Calculated properties

## Sc4Ga5Si3 (Cm)
AM05 results
density of states within about 0.4 eV of the Fermi level: 0.559 states/eV per atom

## InGa2N2As (Imm2), +1.5% biaxial strain in the (001) plane
r2SCAN results
remark: without LO-TO splitting
highest zone-center phonon: 527 cm⁻¹

## ZnNa2SiSe4 (No. 82)
r2SCAN results
formation energy: -1.0 eV per atom

## Ir2GaAl (P4/mmm)
SG4 results
lowest optical phonon at the zone centre (negative if imaginary): 94.15 cm⁻¹

## CdPbAgNaCl6 (No. 146)
SOGGA results
calculated band gap: 2.9 eV

## CuPd2Sc (No. 123)
r2SCAN results
resistivity times mean free path, ρλ (in the basal plane): 45.70 10⁻¹⁶ Ω m²
resistivity times mean free path, ρλ (along c): 34.93 10⁻¹⁶ Ω m²

## ScCu3S4 (No. 65)
HSE06 results
lowest optical phonon at the zone centre (negative if imaginary): -202.5 cm⁻¹

## Sc3Se2S (No. 63)
r²SCAN-L results
formation energy: -1.8 eV per atom

## VCoSi (F-43m), +1.6% biaxial strain in the (001) plane
PET-OMat-S (machine-learned potential) results
remark: without LO-TO splitting
highest zone-center phonon: 361 cm⁻¹

## NiAs-type CuSn, applied [0001]–[11-20] shear of +3%
PET-OMAD-S (machine-learned potential) results
remark: without LO-TO splitting
highest zone-center phonon: 234 cm⁻¹

## CuSc2O (R3m)
PBEsol results
lowest optical phonon at the zone centre (negative if imaginary): 138.5 cm⁻¹

## MgTa2O6 (magnesium tantalate) (No. 12)
PBEsol results
remark: doubtful
hole mass (harmonic mean over directions): 2.894 m_e

## InLi2 (No. 63)
PBEsol+SOC results
calculated band gap: 0.0 eV

## AlWMoTi (No. 99)
r2SCAN results
density: 9.374 g/cm³
mean distance to the nearest neighbour: 2.717 Å
lattice constant a: 3.226 Å
lattice constant c: 6.037 Å
mean distance from the Mo site to its 14 nearest neighbours: 2.904 Å

## Ga3AlN3As (P3m1), +2.4% shear strain between [1-100] and [11-20]
LDA results
density of states within about 0.2 eV of the Fermi level: 0.138 states/eV per atom
energy relative to the unstrained cell: 2.139 meV/atom
shear stress: 2.064 GPa

## NaNiO2 (sodium nickel oxide) (No. 14)
optB86b-vdW results
magnetic moment: 0.3 μB per atom

## NaFeO6I (P312)
PBEsol results
volume: 13 Å³ per atom

## PtCaAs2O8 (No. 12), +2% (001) biaxial strain
vdW-DF3-opt1 results
calculated smallest direct gap: 1.550 eV

## Al2Ca2Se5 (No. 164)
DD-r²SCANH results
calculated smallest direct gap: 2.446 eV

## wolframite-type magnesium molybdate, -2.4% (001) biaxial strain
r²SCAN+rVV10 results
volume: 10 Å³ per atom
measured: unstrained MgMoO4 (C2/m): volume = 13.23 Å³/atom (293 K, diffraction)

## VTi2Si3 (No. 38), pressurized to 12 GPa
PBEsol results
lowest optical phonon at the zone centre (negative if imaginary): 167.4 cm⁻¹

## Mo3TiS4Te4 (No. 156), uniaxial [11-20] strain of -1%
r²SCAN+D3(BJ) results
density of states within about 0.4 eV of the Fermi level: 0.324 states/eV per atom
energy relative to the unstrained cell: 0.619 meV/atom
uniaxial stress, positive in tension: -1.039 GPa

## hafnon (hafnium silicate), +2% (110) biaxial strain
vdW-DF-cx results
lowest optical phonon at the zone centre (negative if imaginary): 125.1 cm⁻¹

## Ga3YN4 (No. 121)
LDA results
volume: 12 Å³ per atom